Q: What does PBE give for zinc telluride (ZnTe)?
A: The calculated width of the largest electronic gap close to E_F is 1.099 eV and the calculated energy gap between occupied and unoccupied states is 1.099 eV.
Experiment gives it a band gap of 2.26 eV (bulk).

Task: estimate the r2SCAN result for monoclinic gallium sesquiselenide.
Answer: calculated width of the largest electronic gap close to E_F 1.417 eV and calculated energy gap between occupied and unoccupied states 1.417 eV
In the lab, Ga2Se3 (Cc) shows a band gap of 2.04 eV (β, 77 K, indirect, electroabsorption).

Q: What does HSE06@PBE give for K4ZnAs2 (R-3m)?
A: The calculated width of the largest electronic gap close to E_F is 1.300 eV and the calculated energy gap between occupied and unoccupied states is 1.300 eV.

Task: estimate the LDA result for WMoS3Te (P3m1).
Answer: calculated width of the largest electronic gap close to E_F 0.433 eV and calculated energy gap between occupied and unoccupied states 0.433 eV

Task: estimate the HSE06+D3(BJ) result for Al2B3N5 (R3m).
Answer: calculated width of the largest electronic gap close to E_F 4.067 eV and calculated energy gap between occupied and unoccupied states 4.067 eV

Q: What does HSE06 give for a neutral Se vacancy in Mo2SeTe3 (P3m1) (24-atom cell)?
A: The calculated width of the largest electronic gap close to E_F is 0.238 eV and the calculated energy gap between occupied and unoccupied states is 0.238 eV.

Q: What does mBJ give for a neutral copper vacancy (site 2 of 4) in AgCu7O4 (P2/m) (24-atom cell)?
A: The calculated width of the largest electronic gap close to E_F is 0.897 eV and the calculated energy gap between occupied and unoccupied states is 0.000 eV.

Task: estimate the PBE+U result for CaFeSi2O6 (C2/c) (remark: doubtful).
Answer: calculated width of the largest electronic gap close to E_F 2.677 eV

Task: estimate the PBE+U result for a substitutional gallium impurity at the aluminum site in AlInO3 (P6_3/mmc) (1 in 8).
Answer: calculated width of the largest electronic gap close to E_F 2.223 eV and calculated energy gap between occupied and unoccupied states 2.223 eV

Task: estimate the r²SCANh result for a neutral S vacancy (site 3 of 3) in Mo2S3Te (P3m1) (24-atom cell).
Answer: calculated width of the largest electronic gap close to E_F 0.262 eV and calculated energy gap between occupied and unoccupied states 0.262 eV

Task: estimate the PBEsol result for a substitutional chlorine impurity at the sulfur site (next to 3 Cd and 1 Zn) in MgCd2ZnS4 (Pm) (25% Cl).
Answer: calculated width of the largest electronic gap close to E_F 0.671 eV and calculated energy gap between occupied and unoccupied states 0.000 eV

Task: estimate the LDA result for a substitutional gallium impurity at the titanium site in titanium(IV) oxide-II (Pbcn) (25% Ga).
Answer: calculated width of the largest electronic gap close to E_F 2.012 eV and calculated energy gap between occupied and unoccupied states 0.017 eV
In experiments on TiO2 (Pbcn), the band gap is 3.18 eV (powder, nanostructure, valence-loss EELS and UV-VIS diffuse reflectance).

Q: What does PBEsol give for a neutral interstitial hydrogen atom in rh-diindium trioxide (40-atom cell)?
A: The calculated width of the largest electronic gap close to E_F is 1.034 eV and the calculated energy gap between occupied and unoccupied states is 0.000 eV.
Experimentally, undoped In2O3 (rhombohedral (corundum-type), from the matched diffraction card and hexagonal indexing, R-3c) has an optical gap of 3.08 eV (powder, UV-visible absorption).

Q: What does r²SCAN+rVV10 give for N substituting for C (next to 1 Hf and 3 Si) in HfSiC2 (R3m) (1 in 14)?
A: The calculated width of the largest electronic gap close to E_F is 1.578 eV and the calculated energy gap between occupied and unoccupied states is 0.000 eV.

Q: What does r2SCAN give for a neutral O vacancy in WO3 (Pm-3m) (32-atom cell) (remark: doubtful: the moment doesn't fit the electron count, so bands are partly filled on this k-mesh)?
A: The calculated width of the largest electronic gap close to E_F is 0.784 eV and the calculated energy gap between occupied and unoccupied states is 0.000 eV.
In the lab, undoped WO3 (P21/c) shows a band gap of 2.6 eV (bulk).

Q: What does PBEsol give for a neutral Sc vacancy (site 3 of 3) in Y2Sc5N7 (R-3m) (42-atom cell) (remark: doubtful: the moment doesn't fit the electron count, so bands are partly filled on this k-mesh)?
A: The calculated width of the largest electronic gap close to E_F is 0.264 eV and the calculated energy gap between occupied and unoccupied states is 0.000 eV.

Task: estimate the HSE06@PBE result for a neutral silicon antisite on the germanium site (site 7 of 9) in Ge9Si5 (Cm) (42-atom cell).
Answer: calculated width of the largest electronic gap close to E_F 0.986 eV and calculated energy gap between occupied and unoccupied states 0.986 eV

Task: estimate the PBE result for Na6O2BrCl (Fm-3m).
Answer: calculated width of the largest electronic gap close to E_F 2.186 eV and calculated energy gap between occupied and unoccupied states 2.186 eV

Task: estimate the SCAN result for geikielite (MgTiO3) (R-3).
Answer: calculated width of the largest electronic gap close to E_F 4.051 eV and calculated energy gap between occupied and unoccupied states 4.051 eV
Experimentally, MgTiO3 (R-3) has a band gap of 3.7 eV (298 K).

Q: What does r2SCAN give for a neutral In vacancy in AlCu2InO4 (P-3m1) (32-atom cell)?
A: The calculated width of the largest electronic gap close to E_F is 1.152 eV and the calculated energy gap between occupied and unoccupied states is 0.000 eV.

Task: estimate the PBEsol result for a substitutional bromine impurity at the selenium site in WMoSeTe3 (P3m1) (1 in 4).
Answer: calculated width of the largest electronic gap close to E_F 0.461 eV and calculated energy gap between occupied and unoccupied states 0.000 eV

Q: What does HSE06@PBE give for a neutral Tl-on-In antisite in tetragonal TlInSe2 (I4/mcm) (32-atom cell)?
A: The calculated width of the largest electronic gap close to E_F is 0.882 eV and the calculated energy gap between occupied and unoccupied states is 0.882 eV.
Measurements on undoped TlInSe2 (I4/mcm) find a band gap of 1.22 eV (single crystal, 300 K, indirect).

Task: estimate the LDA result for a substitutional phosphorus impurity at the sulfur site (site 1 of 5) in Sn3S5Se (P3m1) (1 in 20).
Answer: calculated width of the largest electronic gap close to E_F 0.509 eV and calculated energy gap between occupied and unoccupied states 0.000 eV

Q: What does GFN1-xTB (tight binding) give for a substitutional oxygen impurity at the nitrogen site (site 3 of 4) in alpha-trisilicon tetranitride (P31c) (1 in 16) (remark: doubtful)?
A: The calculated width of the largest electronic gap close to E_F is 2.901 eV.
When undoped Si3N4 (P31c) is measured, the optical gap is 5.6 eV (powder, diffuse reflectance edge).